Calculated properties

Formula  Symmetry  Case  Theory  Result  experimental value
CoFe  Cm  +2.4% uniaxial strain along [100]  GGA-PBEsol  lattice constant a 9.064 Å; lattice constant b 2.759 Å; lattice constant c 5.555 Å; density 8.675 g/cm³; mean distance to the nearest neighbour 2.409 Å; shortest distance from Fe to its first shell of neighbours 2.404 Å  unstrained CoFe (phase not stated): density = 8.3 g/cm³ (Permendur, nominal 50% Co)
monoclinic AlGa₄As₃Sb₂  Cm, No. 8  biaxial ε∥ = +1.6%, (001) plane  GGA-PBE  lattice constant a 14.13 Å; lattice constant b 4.267 Å; lattice constant c 10.27 Å; density 4.825 g/cm³; mean distance to the nearest neighbour 2.541 Å; shortest distance from Al to its first shell of neighbours 2.519 Å  -
orthorhombic palladium monosilicide  -  biaxial ε∥ = +0.75%, (001) plane  GGA-PBE  lattice constant a 5.658 Å; lattice constant b 3.499 Å; lattice constant c 6.128 Å; density 7.364 g/cm³; mean distance to the nearest neighbour 2.460 Å; shortest distance from Pd to its first shell of neighbours 2.460 Å  PdSi (Pnma): a = 5.599, b = 3.381, c = 6.133 Å (diffraction, on the paper's own axes); unstrained PdSi (MnP type, Pnma): density = 7.693 g/cm³ (X-ray density)
orthorhombic ZrHfSi₂O₈  Amm2, No. 38  under 1.5 GPa pressure  GGA-PBEsol  lattice constant a 3.610 Å; lattice constant b 6.006 Å; lattice constant c 11.79 Å; density 5.896 g/cm³; mean distance to the nearest neighbour 1.858 Å  -
tetragonal ZnPdW₆  P4/mmm, No. 123  uniaxially strained by -1.6% along [110]  GGA-PBE  lattice constant a 3.980 Å; lattice constant c 7.881 Å; density 16.96 g/cm³; mean distance to the nearest neighbour 2.792 Å; shortest distance from Zn to its first shell of neighbours 2.788 Å; longest distance from Zn to its first shell of neighbours 2.826 Å  -
cubic VK₃O₃  P2₁3, No. 198  -  PBE+U  lattice constant a 8.619 Å  -
Ba3HfTi2O9  Amm2  +2.4% uniaxial strain along [001]  r²SCAN  lattice constant a 11.96 Å; lattice constant b 5.797 Å; lattice constant c 5.970 Å; density 6.660 g/cm³; mean distance to the nearest neighbour 2.106 Å; shortest distance from Ti to its first shell of neighbours 1.844 Å  -
TaVO5  Pmn21  +1.6% biaxial strain in the (010) plane  GGA-PBE  lattice constant a 3.816 Å; lattice constant b 3.914 Å; lattice constant c 12.68 Å; density 5.469 g/cm³; mean distance to the nearest neighbour 1.804 Å; strain normal to the (010) plane -1.677 %  -
orthorhombic AlCoNb  Amm2, No. 38  uniaxially strained by +1% along [010]  GGA-PBEsol  lattice constant a 7.854 Å; lattice constant b 5.027 Å; lattice constant c 8.357 Å; density 7.200 g/cm³; mean distance to the nearest neighbour 2.480 Å; shortest distance from Nb to its first shell of neighbours 2.665 Å  -
trigonal zirconium(IV) telluride (ZrTe₂)  P3̄m1, No. 164  biaxial ε∥ = +2%, (0001) plane  PBE+D3(BJ)  lattice constant a 3.955 Å; lattice constant c 6.479 Å; density 6.556 g/cm³; mean distance to the nearest neighbour 2.900 Å; shortest distance from Zr to its first shell of neighbours 2.900 Å; longest distance from Zr to its first shell of neighbours 2.900 Å  unstrained ZrTe2 (P-3m1): a = 3.956, c = 6.657 Å, density = 6.38 g/cm³
Pb2SSe  P4/mmm  +2.4% biaxial strain in the (001) plane  GGA-PBE  lattice constant a 4.431 Å; lattice constant c 6.078 Å; density 7.313 g/cm³; mean distance to the nearest neighbour 3.039 Å; shortest distance from Pb to its first shell of neighbours 3.039 Å; longest distance from Pb to its first shell of neighbours 3.133 Å  -
anti-CdI2-type dititanium monoxide  -  -  GGA-PBE  lattice constant a 2.980 Å; lattice constant c 4.808 Å; density 5.019 g/cm³; mean distance to the nearest neighbour 2.146 Å  a = 2.959 Å (anti-CdI2 type, 298 K), density = 5 g/cm³ (hexagonal, X-ray density)
TaCrTe₄  -  isolated sheet  GGA-PBEsol  lattice constant a 3.641 Å; lattice constant b 6.284 Å; mean distance to the nearest neighbour 2.686 Å; height between the outermost atoms 3.658 Å  -
tetragonal SnZrSrBaO₆  P4/mmm, No. 123  -  GGA-PBEsol  lattice constant a 4.134 Å; lattice constant c 16.45 Å; density 6.272 g/cm³; mean distance to the nearest neighbour 2.222 Å  -
monoclinic Al₃InPAs₃  Pm, No. 6  -  GGA-PBEsol  lattice constant a 6.634 Å; lattice constant b 4.038 Å; lattice constant c 6.999 Å; density 3.999 g/cm³; mean distance to the nearest neighbour 2.444 Å; β of the conventional cell 90.08 °  -
TiNb2N3  I4/mmm  -2% uniaxial strain along [110]  GGA-PBE  lattice constant a 3.064 Å; lattice constant c 13.14 Å; density 7.424 g/cm³; mean distance to the nearest neighbour 2.129 Å; shortest distance from N to its first shell of neighbours 2.115 Å; longest distance from N to its first shell of neighbours 2.237 Å  -